DFT results

Q: What does PET-MAD-S 1.6 (machine-learned potential) give for BC8 Si?
A: The volume is 18.4 Å³/atom.
Experimentally, it has a volume of 18.26 Å³/atom (diffraction).

Q: What does GGA-PBE give for Ga2MgN2F2 (space group F-43m)?
A: The volume is 12.6 Å³/atom.

Q: What does GGA-PBE give for FeTmGe (space group Pmc21)?
A: The volume is 17.9 Å³/atom.

Q: What does GGA-PBEsol give for Sn2Cu5Ag (space group Pmm2) (+1.6% (001) biaxial strain)?
A: The volume is 14.8 Å³/atom.

Task: estimate the GGA-PBEsol result for Ta5ZrHf4Si6 (space group P3) (+3.6% (0001) biaxial strain).
Answer: volume 17.9 Å³/atom

Q: What does rSCAN give for MoCrC2 (space group R-3m)?
A: The volume is 9.7 Å³/atom.

Q: What does GGA-PBE give for WTiC2 (space group R-3m)?
A: The volume is 10.3 Å³/atom.

Task: estimate the DFT-LDA result for PbZr2O3 (space group P-6m2).
Answer: volume 13.9 Å³/atom

Q: What does GGA-PBEsol give for GaCsO2 (space group Fd-3m) (under 5 GPa pressure)?
A: The volume is 17.6 Å³/atom.

Task: estimate the MACE-MPA-0 (machine-learned potential) result for Fe (space group I4/mmm) (remark: doubtful).
Answer: volume 10.3 Å³/atom
In the lab, Fe (Im-3m) shows a volume of 11.77 Å³/atom (300 K, diffraction).

Q: What does PBE+D3(BJ) give for MoWO4 (space group P-6m2)?
A: The volume is 11.5 Å³/atom.

Task: estimate the DFT-LDA result for GeSb (space group Fm-3m).
Answer: volume 23.2 Å³/atom

Q: What does GGA-PBE give for Zn2SeTe (space group P-4m2)?
A: The volume is 26.3 Å³/atom.

Task: estimate the MS2 result for PtRh (space group P4/mmm) (+1.6% (110) biaxial strain).
Answer: volume 14.5 Å³/atom

Q: What does DFT-LDA give for Pb2Si4CGe5 (space group P3m1) (under 1.5 GPa pressure)?
A: The volume is 20.0 Å³/atom.

Task: estimate the GGA-PBEsol result for Pt (space group Fm-3m) (at 4.5 GPa).
Answer: volume 14.8 Å³/atom
In the lab, Pt (Fm-3m) at ambient pressure shows a volume of 15.09 Å³/atom (diffraction).